inverse spinel CuFe2O4 (space group Imma)
functional: r²SCAN+rVV10
atomic volume: 10.4 Å³/atom

tetragonal La2PuCu2 (space group P4/mbm)
functional: PBE
mass per unit volume: 8.41 g/cc
decomposition energy (negative if stable): 90 meV per atom
cohesive energy: 3.83 eV/atom
density of states at the Fermi energy: 1.56 per eV per atom

Bi3Ga2Te3Br9 (space group C2/m), no spin
functional: r²SCAN+D4
atomic volume: 37.0 Å³/atom

Sr2PbO4 (space group Pbam)
functional: r2SCAN
mass per unit volume: 6.75 g/cc
decomposition energy (negative if stable): -41 meV per atom
cohesive energy: 4.81 eV/atom

monoclinic BaYFe2O6 (space group Pc)
functional: r2SCAN
E_form: -2.47 eV/atom

trigonal Ti4WSi3 (space group P-31m)
functional: r2SCAN
magnetic moment per atom: 0.00 μ_B/atom

Zn3N2 (space group Ia-3)
functional: HSE06
theoretical energy gap: 0.90 eV
expt.: Zn3N2 (Ia-3): optical gap 1.25 eV (film, optical transmission)

tetragonal Mn2NiAu2 (space group I4/mmm)
functional: r2SCAN
magnetic moment per atom: 0.00 μ_B/atom

hexagonal CsCrF4 (space group P-62m)
functional: r2SCAN
atomic volume: 17.2 Å³/atom
expt.: volume 17.28 Å³/atom (293 K, diffraction)

orthorhombic Hf2TiO6 (space group Pca21)
functional: HSE06
magnetic moment per atom: 0.00 μ_B/atom

hexagonal Mg3BN3
functional: derived from the RPA on formation and cohesion (on PBEsol's orbitals)
RPA-calculated energy of formation per atom of nitrogen: -2.28 eV

MnOF (space group I41/a)
functional: r2SCAN
mass per unit volume: 4.39 g/cc
decomposition energy (negative if stable): 39 meV per atom
cohesive energy: 4.73 eV/atom

LiBaBi (space group P-62m)
functional: r²SCAN+rVV10
theoretical energy gap: 0.88 eV

tetragonal CaCuTeF (space group P4/nmm)
functional: r2SCAN
magnetic moment per atom: 0.00 μ_B/atom

TmWIr6 (space group P4/mmm)
functional: r2SCAN
mass per unit volume: 20.61 g/cc
density of states at the Fermi energy: 0.468 per eV per atom

tetragonal Al2SiS (space group I-42d)
functional: HSE06
theoretical E_g^dir: 2.15 eV

hexagonal NaRhGeO4 (space group P-6)
functional: r2SCAN
mass per unit volume: 6.16 g/cc
decomposition energy (negative if stable): 27 meV per atom
cohesive energy: 4.66 eV/atom

LuCoGaGe (space group Cmcm)
functional: r2SCAN
E_form: -0.46 eV/atom

Ti2Cu5In (space group P4/mmm)
functional: r2SCAN
bulk modulus B: 127 GPa

hexagonal ScRh6P4 (space group P-6)
functional: r2SCAN
atomic volume: 14.0 Å³/atom

hexagonal DyPd2Sb (space group P63/mmc)
functional: PBE
E_form: -0.88 eV/atom

hexagonal Ir2PdB3 (space group P63/mmc)
functional: r2SCAN
shear modulus μ: 66 GPa
elastic modulus: 182 GPa

NaInI4 (space group F222)
functional: PBE
theoretical E_g^dir: 2.65 eV

CaLaAlO4 (space group I4mm)
functional: r2SCAN
atomic volume: 12.1 Å³/atom

trigonal TlLu2AsS2 (space group P-3m1)
functional: rev-vdW-DF2
E_form: -1.51 eV/atom

trigonal Pb3TeI4 (space group P-3m1)
functional: r²SCAN+rVV10
relative Pb(s) contribution to the VB-edge states: 16 %

orthorhombic Sr2CoO3F (space group Cmmm)
functional: r2SCAN
magnetic moment per atom: 0.00 μ_B/atom

trigonal Mg4Ni3O5(OH)2F2 (space group P3m1)
functional: r²SCAN+U
mass per unit volume: 4.11 g/cc
decomposition energy (negative if stable): 33 meV per atom

orthorhombic Cs2VS3 (space group Cmcm)
functional: r²SCAN+rVV10
mass per unit volume: 3.83 g/cc
decomposition energy (negative if stable): 27 meV per atom
cohesive energy: 4.03 eV/atom

orthorhombic Rb2CuTaS4 (space group Fddd)
functional: HSE06
theoretical energy gap: 3.43 eV

WCr2Si6 (space group I4/mmm)
functional: r2SCAN
bulk modulus B: 219 GPa

trigonal BaCd2P2 (space group P-3m1)
functional: r²SCAN+rVV10
mass per unit volume: 5.56 g/cc
cohesive energy: 3.15 eV/atom